First-principles data

Measurements on Pd3Sn (Pm-3m) find a volume of 15.61 Å³/atom (diffraction). When L12 Pd3Sn (Pm-3m, no. 221) is calculated with MACE-MPA-0+D3(BJ) (machine-learned potential), the volume is 16 Å³ per atom. When Be4TeSe3 (P-43m, no. 215) is calculated with MACE-MPA-0 (machine-learned potential), the volume is 19 Å³ per atom. When Y3MnB7 (Cmcm, no. 63) is calculated with PBEsol, the volume is 11 Å³ per atom. When Zn3SSeTe (Cm, no. 8) (-0.8% strain applied along the [010] axis) is calculated with Stillinger-Weber (force field), the volume is 24 Å³ per atom. When GeSiO4 (P63, no. 173) (at 12 gigapascals) is calculated with rigid-ion Morse (force field), the volume is 15 Å³ per atom. Experiment gives WO2 (P21/c) a volume of 11.09 Å³/atom (diffraction). When rutile tungsten dioxide (P42/mnm, no. 136) is calculated with PBEsol, the volume is 11 Å³ per atom. When Ba4Sb2O (I4/mmm) is measured, the volume is 33.55 Å³/atom (diffraction). When anti-Ruddlesden-Popper Ba4Sb2O is calculated with MACE-MPA-0 (machine-learned potential), the volume is 37 Å³ per atom. We ran PBE on Ta3NbO10 (Pmm2, no. 25) ((100) plane strained biaxially by -1%) and found that its volume is 13 Å³ per atom. When FeB-type titanium monosilicide ((100) plane strained biaxially by +2.4%) is calculated with PET-OMAD-S (machine-learned potential), the volume is 15 Å³ per atom. When RuCoAl2 (P4/mmm) (-2.4% biaxial strain in the (001) plane) is calculated with LDA, the volume is 12 Å³ per atom. We ran r²SCAN+D3(BJ) on NbW2MoS5Te3 (Pm, no. 6) ((001) plane strained biaxially by -3%) and found that its volume is 20 Å³ per atom. We ran MACE-MPA-0 (machine-learned potential) on Zr4Ti3N7 (C2/m, no. 12) ((001) plane strained biaxially by -1%) and found that its volume is 11 Å³ per atom. When Cd5SnS5Se (P3m1, no. 156) (at 0.5 gigapascals) is calculated with MACE-MPA-0 (machine-learned potential), the volume is 28 Å³ per atom. We ran PBE on FeMnPdNi (Pmmm, no. 47) and found that its volume is 13 Å³ per atom. When MgCdZn2O4 (P3m1, no. 156) is calculated with LDA, the volume is 12 Å³ per atom. We ran BLYP on Zr3Te2S (R32, no. 155) ((0001) plane strained biaxially by +0.8%) and found that its volume is 24 Å³ per atom. We ran PET-OMAD-S (machine-learned potential) on In3GaSe4 (I-42m, no. 121) and found that its volume is 26 Å³ per atom. When NaLi2H3 (P-3m1, no. 164) (+1% strain applied along the [11-20] axis) is calculated with PBEsol, the volume is 10 Å³ per atom. We ran GFN1-xTB (tight binding) on In5PAs4 (I-4, no. 82) (-3% strain applied along the [100] axis) and found that its volume is 28 Å³ per atom. We ran PBE on Zr6NiZn (Pm-3, no. 200) and found that its volume is 20 Å³ per atom. Experimentally, MgH2 (P42/mnm) has a volume of 10.27 Å³/atom (diffraction). We ran PET-OMat-S (machine-learned potential) on β-magnesium hydride (Pa-3, no. 205) and found that its volume is 9 Å³ per atom. We ran r2SCAN on HfTiB4 (P6/mmm, no. 191) and found that its volume is 9 Å³ per atom. When Sr2ZrPbO6 (P4/mmm, no. 123) is calculated with LDA, the volume is 14 Å³ per atom. When Ba2MnNiO6 (P4/mmm, no. 123) (-1% strain applied along the [110] axis) is calculated with PBE, the volume is 12 Å³ per atom.